Computed values

At the DFT (PBEsol) level, beta-silicon nitride (-0.8% (0001) biaxial strain) shows a lowest optical phonon at the zone centre (negative if imaginary) of 168.3 cm⁻¹ and a mean electronic relative permittivity of 4.303. Experimentally, unstrained Si3N4 (P63/m) has an electronic permittivity of 4.
At the SevenNet-l3i5 (machine-learned potential) level, YAl2GaO6 (R3) shows a lowest optical phonon at the zone centre (negative if imaginary) of 167.8 cm⁻¹.
According to DFT (PBE), orthorhombic silicon dioxide (SiO2) (Imma) (+1.6% (100) biaxial strain) has a lowest optical phonon at the zone centre (negative if imaginary) of -33.03 cm⁻¹.
At the PET-MAD-S 1.6 (machine-learned potential) level, monoclinic In1 N4 Sc1 Y2 (C2/m) shows a lowest optical phonon at the zone centre (negative if imaginary) of 114.0 cm⁻¹.
According to revPBE, hcp copper has a lowest optical phonon at the zone centre (negative if imaginary) of 101.0 cm⁻¹.
According to SevenNet-0 (machine-learned potential), tetragonal Hf1 S8 Zr3 (P-42m) has a lowest optical phonon at the zone centre (negative if imaginary) of 73.31 cm⁻¹.
At the PET-OMat-S (machine-learned potential) level, hexagonal tin antimonide (SnSb) (P6/mmm) (3 GPa) shows a lowest optical phonon at the zone centre (negative if imaginary) of 34.80 cm⁻¹.
According to DFT (PBE), rhombohedral In1 N5 Sc4 (R-3m) has a lowest optical phonon at the zone centre (negative if imaginary) of 94.56 cm⁻¹.
At the MACE-MPA-0 (machine-learned potential) level, orthorhombic Ge2 Nb1 O6 Zr1 (Amm2) shows a lowest optical phonon at the zone centre (negative if imaginary) of 73.14 cm⁻¹.
At the DFT (PBEsol) level, orthorhombic Al4 Ga1 P5 (Imm2) (1.5 GPa) shows a lowest optical phonon at the zone centre (negative if imaginary) of 87.90 cm⁻¹, a mean electronic relative permittivity of 8.718 and a long-wavelength refractive index (mean over directions) of 2.953.
According to PET-OMat-S (machine-learned potential), hexagonal Ag1 K5 Te3 (P-62m) has a lowest optical phonon at the zone centre (negative if imaginary) of 23.78 cm⁻¹.
According to DFT (PBE), cubic tungsten(VI) oxide (-0.75% (001) biaxial strain) has a lowest optical phonon at the zone centre (negative if imaginary) of -321.0 cm⁻¹.